Calculated properties

- rock-salt rubidium iodide (space group Fm-3m, #225), at p = 1 GPa: HSE06@PBE calculated band gap E<sub>g</sub> 4.90 eV [experiment: RbI (rocksalt, Fm-3m) at ambient pressure: band gap = 6.1 eV]
- Y<sub>2</sub>CdS<sub>4</sub> thiospinel, at p = 0.5 GPa: DFT (LDA) average electron effective mass 0.20 m0
- In<sub>4</sub>Al<sub>2</sub>P<sub>3</sub>Sb<sub>3</sub> (space group Cm, #8), biaxially strained by -1.5% in the (001) plane: DFT-PBEsol average volume per atom 27.3 Å³/atom
- BaFe<sub>4</sub>Sb<sub>12</sub> (space group Im-3, #204): PET-OMat-S (machine-learned potential) average volume per atom 23.2 Å³/atom
- CoTa2O6 (space group C2/m): DFT-PBEsol max. atomic spin moment m<sub>s</sub> 2.598 μ_B
- ordered Sn<sub>0.25</sub>Si<sub>0.25</sub>Ge<sub>0.5</sub> (space group P31m, #157), biaxially strained by +1.5% in the (0001) plane: GFN1-xTB (tight binding) average volume per atom 26.1 Å³/atom
- TiO2 (space group P3221): DFT-PBEsol second-order elastic constant C<sub>33</sub> 72.99 GPa, second-order elastic constant C<sub>44</sub> 8.00 GPa, Poisson's ratio (Voigt–Reuss–Hill average) 0.380, polycrystalline longitudinal sound velocity 5.475 km s⁻¹, transverse wave speed c<sub>T</sub> in a polycrystalline solid 2.409 km s⁻¹, Debye temperature from elastic constants 300.2 K [experiment: TiO2 (phase not stated): Debye temperature = 760 K (limit as T approaches 0 K); TiO2 (rutile, P42/mnm): Poisson's ratio = 0.27 (ceramic, fully dense), longitudinal speed of sound = 9.2 km/s (single crystal, 298 K, Hill average from single-crystal constants, Brillouin scattering), transverse speed of sound = 5.14 km/s (polycrystal, Hill average from single-crystal data)]
- Au<sub>2</sub>HgInSn (space group P-6m2, #187): MACE-MPA-0 (machine-learned potential) formation energy per atom -0.13 eV/atom